1. CuCsSe in P6₃/mmc, in the unit cell of TlCuSe: GW (G0W0@HSE06) theoretical Eg (direct) 2.560 eV
2. C₂₈H₂₀F₄N₆ in P2₁/m, at a pressure of 3 GPa: r²SCAN+D3(BJ) (remark: doubtful: the cell isn't fully relaxed) theoretical Eg (direct) 0.139 eV [observed: C28H20F4N6 (P21/m) at ambient pressure: optical gap 0.81 eV (optical charge-transfer band)]
3. C₂H₆Br₂SSe in P2₁/c: DD-r²SCANH theoretical Eg (direct) 4.255 eV
4. ZnHgCd₄Te₆ in P3m1, under uniaxial strain of +3% in the [0001] direction, other dimensions fixed: DFT-r2SCAN theoretical Eg (direct) 0.538 eV
5. SnSi5N8 in Pm, +2.25% shear strain between [010] and [001]: GW (G0W0@r²SCAN) theoretical Eg (direct) 5.271 eV, median optical transition energy E_med 11.61 eV
6. wurtz-kesterite ZnAg₂SiS₄, at a pressure of 1.5 GPa: GLLB-SC theoretical Eg (direct) 3.438 eV [observed: ZnAg2SiS4 (Pc) at ambient pressure: optical gap 3.28 eV (at an unstated temperature, by diffuse reflectance spectroscopy)]
7. PdCs₂IClBr₂ in Pm: DFT-HSE06 theoretical Eg (direct) 2.583 eV, Hill-averaged shear modulus GH 4.93 GPa, polycrystalline Young's modulus (Hill) 12.31 GPa, Voigt-Reuss-Hill Poisson ratio ν_VRH 0.249, longitudinal sound velocity vl (polycrystalline) 1.990 km s⁻¹, aggregate shear-wave velocity VS 1.150 km s⁻¹
8. ZnMgSrF₆ in P312, (0001) plane strained biaxially by -1%: DFT-HSE06 theoretical Eg (direct) 7.833 eV, strain energy Es 1.189 meV/atom, mean in-plane stress σ∥ (positive = tensile) -1.139 GPa
9. CsPo in Pbam, (001) plane strained biaxially by +1%: DFT-HSE06 theoretical Eg (direct) 1.384 eV, strain energy Es 0.374 meV/atom, mean in-plane stress σ∥ (positive = tensile) 0.144 GPa
10. TaLiSe₃ in R3c: GW (G0W0@r²SCAN) theoretical Eg (direct) 1.274 eV
11. Al₂Li₂Se₃Te in Pm, in the unit cell of In₂Al₂Se₃Te: r²SCAN+D3(BJ) theoretical Eg (direct) 1.610 eV
12. Mg₂Sn₃Se₂Te₃ in Immm, (001) plane strained biaxially by -1.5%: DFT-HSE06 theoretical Eg (direct) 0.663 eV, strain energy Es 4.072 meV/atom, mean in-plane stress σ∥ (positive = tensile) -1.581 GPa
13. Ga₃In₂P₅ in Cm: DFT-HSE06 (remark: doubtful: the k-mesh, or the interpolation on it, may be too coarse) theoretical Eg (direct) 2.048 eV [observed: Ga0.6In0.4P (alloy, F-43m): optical gap 1.85 eV (approximate, 3.5-4 nm film made by ion implantation on GaP(111), optical absorption)]
14. InBN₂ in P3m1, in the unit cell of GaBN₂: DD-PBE0 theoretical Eg (direct) 2.685 eV
15. Bi12TiO20 in I23: DFT-PBEsol theoretical Eg (direct) 2.696 eV
16. CdPb₃Se₄ in Amm2, at a pressure of 4 GPa: DFT-HSE06 theoretical Eg (direct) 1.071 eV, median optical transition energy E_med 3.266 eV
17. GaB₄AsSb₄ in Cm: DFT-HSE06 theoretical Eg (direct) 0.748 eV
18. AgCNSe in Pnnm, (010) plane strained biaxially by -1.2%: DFT-PBEsol theoretical Eg (direct) 1.796 eV
19. HfSn₃S₃Se₅ in P3m1: r²SCAN+rVV10 theoretical Eg (direct) 1.360 eV
20. N-niobium pentoxide, (001) plane strained biaxially by +2%: r²SCAN+SOC theoretical Eg (direct) 2.500 eV [observed: unstrained Nb2O5 (orthorhombic, Pbam): band gap 3.5 eV]
21. BaSiSb₂O₈ in C2/m: DFT-PBEsol theoretical Eg (direct) 1.886 eV
22. silver arsenate in P4̄3n: DFT-HSE06 (remark: doubtful) theoretical Eg (direct) 1.339 eV [observed: optical gap 1.55 eV (from a Tauc plot for direct transitions, at an unstated temperature, by diffuse reflectance, on a powder)]
23. stillwellite-type lead borophosphate, (101̄0) plane strained biaxially by +1.2%: DFT-HSE06 theoretical Eg (direct) 6.072 eV, median optical transition energy E_med 11.63 eV
24. WMo2S5Te in P3m1: DFT (LDA) (remark: doubtful: the gap is so narrow that the bands may be crossed or inverted) theoretical Eg (direct) 0.851 eV